L12 CrPt3 | PBEsol | density: 18.40 g/cm³ | mean distance to the nearest neighbour: 2.729 Å | lattice constant a: 3.860 Å | mean distance from the Cr site to its 12 nearest neighbours: 2.729 Å; vs observed: a = 3.874 Å (quoted Cr-Cr distance along the cube edge)
hexagonal Cl3Rb5Se (space group P-62m, no. 189) | LDA | density: 2.434 g/cm³ | mean distance to the nearest neighbour: 3.117 Å | lattice constant a: 10.30 Å | lattice constant c: 4.552 Å | mean distance from the Rb site to its first shell of neighbours: 3.167 Å
monoclinic CoTe4Ti (space group P2/m, no. 10) | rVV10 | density: 6.515 g/cm³ | mean distance to the nearest neighbour: 2.661 Å | lattice constant a: 6.337 Å | lattice constant b: 3.821 Å | lattice constant c: 6.497 Å | β of the conventional cell: 90.40 °
L12 NbCo3 (space group Pm-3m), -3% biaxial strain in the (001) plane | PBE | density: 9.671 g/cm³ | mean distance to the nearest neighbour: 2.490 Å | shortest distance from Co to its first shell of neighbours: 2.490 Å | longest distance from Co to its first shell of neighbours: 2.567 Å | strain normal to the (001) plane: 2.925 %